Calculated properties

DFT-r2SCAN gives NbMn2Ni9 in P4/mmm a formation energy of -0.21 eV per atom.

DFT-r2SCAN predicts that KY(CO3)2 in C2/c has a formation energy of -2.32 eV per atom.

DFT-r2SCAN predicts that tetragonal TcCoIn in #107 has a formation energy of 0.20 eV per atom.

DFT-r2SCAN predicts that orthorhombic CaEuAgSi3 in #69 has a formation energy of -0.56 eV per atom.

DFT-r2SCAN gives Zr2PbC MAX phase a formation energy of -0.80 eV per atom.

DFT-r2SCAN predicts that L12 HfAl3 in Pm-3m has a formation energy of -0.41 eV per atom. Experimentally, HfAl3 (I4/mmm) has a formation enthalpy of -148 kJ/mol (give or take 0.021, at 300 K, by direct drop calorimetry).

DFT-r2SCAN gives Ca2Ni6P5 in Pmmn a formation energy of -0.68 eV per atom.

r²SCAN+rVV10 gives wurtzite CdTe in #186 a formation energy of -0.51 eV per atom. Measurements on CdTe (zincblende, F-43m) find a formation enthalpy of -100 kJ/mol.

r²SCAN+rVV10 gives cubic TaV in #221 a formation energy of 0.00 eV per atom.

DFT-r2SCAN predicts that hexagonal KBaHg6 in #187 has a formation energy of -0.37 eV per atom.

DFT-r2SCAN gives B2 TiFe a formation energy of -0.23 eV per atom. In the lab, it shows a formation enthalpy of -45 kJ/mol (298 K, solution calorimetry in liquid Al).

DFT-r2SCAN predicts that tetragonal TaNi2Al5 in #139 has a formation energy of -0.50 eV per atom.